{"compound": "BAl₃P₂Sb₂", "space_group": "Cm", "method": "HSE", "enthalpy of formation [eV/atom]": -0.2}
{"compound": "Ir₅Ru", "space_group": "Cmmm", "system": "+3% (001) biaxial strain, out-of-plane dimension fixed", "method": "r2SCAN+SOC", "mean density of states in a window of roughly ±0.2 eV centred on E_F [states/eV per atom]": 0.942}
{"compound": "GaIn₄N₂Sb₃", "space_group": "R3m", "method": "GGA-PBEsol", "min. optical phonon freq. at Γ (imag. as negative) [1/cm]": 20.94}
{"compound": "tellurium disulfide", "space_group": "C2", "method": "r2SCAN+D3(BJ)", "computed minimum direct band gap [eV]": 1.732}
{"compound": "MoP", "space_group": "Pnma", "method": "r²SCAN", "mean atomic volume [A^3/atom]": 15, "measured": "MoP (P-6m2): volume 14.35 Å³/atom (diffraction)"}
{"compound": "lithium hexafluorosilicate", "space_group": "P3̄1m", "method": "r²SCAN", "enthalpy of formation [eV/atom]": -3.4, "measured": "Li2SiF6 (P321): formation enthalpy -704.4 kcal/mol (298 K)"}
{"compound": "Al4HfZrN4", "space_group": "P2/m", "method": "r2SCAN+rVV10", "enthalpy of formation [eV/atom]": -1.2}
{"compound": "SiSe2", "space_group": "Pa-3", "method": "MS1", "remark": "doubtful: it includes the strain energy of another functional's geometry", "energy difference ΔE with respect to the I4̄2d phase [meV/atom]": 546.5}
{"compound": "TiLaSi₃", "space_group": "P6₃/mmc", "method": "GGA-PBEsol", "mean atomic volume [A^3/atom]": 19}
{"compound": "RbY2TlSe4", "space_group": "P-6m2", "method": "DD-r2SCANH", "computed band gap [eV]": 2.8}
{"compound": "CrBa₂TeO₆", "space_group": "Fm3̄m", "method": "HSEsol", "mean atomic volume [A^3/atom]": 13}
{"compound": "CuAg₂", "space_group": "I4/mmm", "method": "SCAN", "computed band gap [eV]": 0.0}